Simulation summary

When TiNa$_{2}$Rb$_{2}$Te$_{4}$ (C222, orthorhombic) is calculated with AM05 (remark: doubtful: it includes the strain energy of another functional's geometry), the formation energy is -0.9 eV per atom.
We ran DFT-r2SCAN on Ge$_{2}$STe (Cm, monoclinic) (remark: doubtful: it relaxed to a cell whose proportions differ from the given one's by over 8%) and found that its computed minimum direct band gap is 0.965 eV.
We ran DFT-PBEsol on GaCdSbTe (R3m, rhombohedral) (+0.75% biaxial strain in the (0001) plane) (remark: without LO-TO splitting) and found that its highest-frequency Γ mode without LO–TO splitting is 202 cm^-1.
When MoSrBa$_{2}$O$_{6}$ (Fm-3m, cubic) is calculated with DFT-r2SCAN, the m$_{e}$* is 0.84 m₀.
When CaBaBO$_{3}$F (P-6, hexagonal) is calculated with DFT-PBEsol (remark: without LO-TO splitting), the highest-frequency Γ mode without LO–TO splitting is 1238 cm^-1.
When InTaTi$_{2}$ (P4/mmm, tetragonal) is calculated with DFT-PBEsol, the ρ$_{calc}$ is 9.150 g/cc, the mean nearest-neighbour (NN) spacing is 2.811 Å, the lattice parameter a is 3.323 Å, the c-axis lattice parameter is 6.436 Å and the mean bond length between the In site and its 14 nearest neighbours is 3.082 Å.
We ran PBEsol+DMFT on Ga$_{3}$NiLa (I-4m2, tetragonal) and found that its largest paramagnetic-state d-shell local moment at long times is 0.094 μ_B, its maximum equal-time d-shell moment is 0.995 μ_B and its quasiparticle mass enhancement 1/Z is 1.206.
We ran r2SCAN+rVV10 on Zn$_{4}$CdSTe$_{4}$ (Imm2, orthorhombic) and found that its V/N is 27 Å³ per atom.
When CuBaF$_{4}$ (P4/mbm, tetragonal) is calculated with PBE0, the θ$_{D}$^el is 292.5 K.
We ran HSE06+D3(BJ) on GaSbSSe$_{2}$ (P3m1, trigonal) and found that its computed E$_{gap}$ is 0.2 eV.
When Zn$_{2}$Cd$_{3}$SeTe$_{4}$ (R3m, rhombohedral) is calculated with DFT (LDA) (remark: doubtful: it includes the strain energy of another functional's geometry), the formation energy is -0.4 eV per atom.
We ran DFT-HSE06 on FeCrV$_{4}$ (P4/mmm, tetragonal) (remark: without LO-TO splitting) and found that its highest-frequency Γ mode without LO–TO splitting is 374 cm^-1.
We ran DFT-PBEsol on Hg$_{5}$S$_{2}$Se$_{3}$ (Imm2, orthorhombic) and found that its V/N is 27 Å³ per atom.
When ScIn3AlN5 (R3m) (+3% uniaxial strain along [1-100]) is calculated with DFT-r2SCAN, the E(ε) − E(0) is 6.506 meV per atom and the uniaxial tensile stress (negative in compression) is 4.923 GPa.
We ran rVV10 on Hf2ZrSe4Te2 (P3m1) and found that its V/N is 28 Å³ per atom.
When NiFe$_{5}$ (P4/mmm, tetragonal) (-1.5% uniaxial strain along [001]) is calculated with rev-vdW-DF2 (remark: not the ground state), the magnetization M is 2.1 μB/atom.
We ran HISS on Al$_{5}$N$_{2}$Sb$_{2}$P (Cm, monoclinic) (remark: doubtful) and found that its Al$_{5}$N$_{2}$P$_{3}$–Al$_{5}$N$_{2}$Sb$_{3}$ mixing energy (Imm2 endmembers as reference) is 46.79 meV per atom.
We ran PBEsol+SOC on Au$_{2}$ScMg (P6$_{3}$/mmc, hexagonal) and found that its DOS within ~0.2 eV of E$_{F}$ is 0.642 states/eV per atom.
We ran MACE-MPA-0 (machine-learned potential) on BaPt3 (R-3m) and found that its formation energy is -0.6 eV per atom.
We ran SevenNet-l3i5+D3(BJ) (machine-learned potential) on Mg$_{3}$Sr$_{2}$O$_{5}$ (Immm, orthorhombic) (+0.8% uniaxial strain along [001]) (remark: without LO-TO splitting) and found that its highest-frequency Γ mode without LO–TO splitting is 568 cm^-1.
In the lab, Sc2O3 (Ia-3) shows a volume of 11.89 Å³/atom (296 K, diffraction). We ran SevenNet-0 (machine-learned potential) on Sc$_{2}$O$_{3}$ (Pbcn, orthorhombic) and found that its V/N is 12 Å³ per atom.
We ran DFT-r2SCAN on CuAgMg$_{4}$ (I422, tetragonal) and found that its formation energy is -0.1 eV per atom.
When Ag$_{2}$HPS$_{4}$ (P1, triclinic) is calculated with DFT-r2SCAN, the polycrystalline shear wave velocity is 1.635 km s⁻¹ and the θ$_{D}$^el is 201.4 K.
We ran LDA+SOC on In4Sb3Bi (P-43m) (+1.5% biaxial strain in the (001) plane) (remark: without LO-TO splitting) and found that its highest-frequency Γ mode without LO–TO splitting is 170 cm^-1.
When AlInNb$_{4}$C$_{2}$ (P-6m2, hexagonal) is calculated with BEEF-vdW, the DOS within ~0.2 eV of E$_{F}$ is 0.457 states/eV per atom.
When Al$_{3}$Cu$_{2}$PtRh$_{2}$ (Cmm2, orthorhombic) is calculated with PET-MAD-S 1.6 (machine-learned potential), the frequency of the lowest Γ-point optical mode (negative values denote imaginary frequencies) is 66.64 cm^-1.
When Na$_{2}$Cs$_{2}$SeTe (P4mm, tetragonal) is calculated with DFT-r2SCAN, the static k value is 8.
When BaGe$_{2}$ (R-3m, rhombohedral) (on the lattice of SrGe2) is calculated with DFT-r2SCAN, the mean nearest-neighbour (NN) spacing is 2.798 Å and the mean bond length between the Ba site and its 8 nearest neighbours is 3.274 Å.
As measured, GeO2 (P42/mnm) at ambient pressure has a volume of 9.23 Å³/atom (diffraction). We ran HSE06+D3 on GeO$_{2}$ (Ibam, orthorhombic) (at 6 GPa) and found that its V/N is 12 Å³ per atom.
We ran DFT (LDA) on BiAuKRb (Ama2, orthorhombic) and found that its computed minimum direct band gap is 1.033 eV.
We ran GFN1-xTB (tight binding) on InAl3As4 (P-43m) (-0.8% uniaxial strain along [001]) and found that its V/N is 23 Å³ per atom.
We ran DFT-r2SCAN on BiPb$_{2}$Be$_{2}$Sb$_{3}$ (C2, monoclinic) and found that its ρ$_{calc}$ is 6.965 g/cc, its mean nearest-neighbour (NN) spacing is 2.586 Å, its lattice parameter a is 13.95 Å, its cell parameter along the b axis is 6.200 Å, its c-axis lattice parameter is 6.194 Å and its lattice angle β of the conventional cell is 116.3 degrees.